r2SCAN meta-GGA run on BeZn3Se2Te2 (Pmm2) finished: crystal density = 5.327 g/cm3, mean nearest-neighbour (NN) spacing = 2.470 angstrom, lattice constant a = 4.078 angstrom, lattice parameter b = 4.090 angstrom, unit-cell edge length c = 11.55 angstrom, average of the 4 shortest interatomic distances from the Zn site = 2.538 angstrom
rVV10 run on 1T-PdSe2 (P-3m1) (remark: without LO-TO splitting) finished: highest phonon wavenumber at q = 0 (without LO–TO splitting) = 210 cm⁻¹; vs experiment: PdSe2 (orthorhombic puckered pentagonal layered, Pbca): highest zone-centre phonon = 271.5 cm⁻¹ (300 K, Raman)
HISS run on Hf4NbWAl6 (C2/m) finished: calculated electronic band gap = 0.00 eV
r2SCAN meta-GGA run on PbB2SnO6 (R-3), +1% uniaxial strain along [0001] finished: lattice constant a = 4.967 angstrom, unit-cell edge length c = 17.10 angstrom, crystal density = 6.046 g/cm3, mean nearest-neighbour (NN) spacing = 1.564 angstrom, minimum first-shell distance around B = 1.376 angstrom, longest B bond length in the first coordination shell = 1.376 angstrom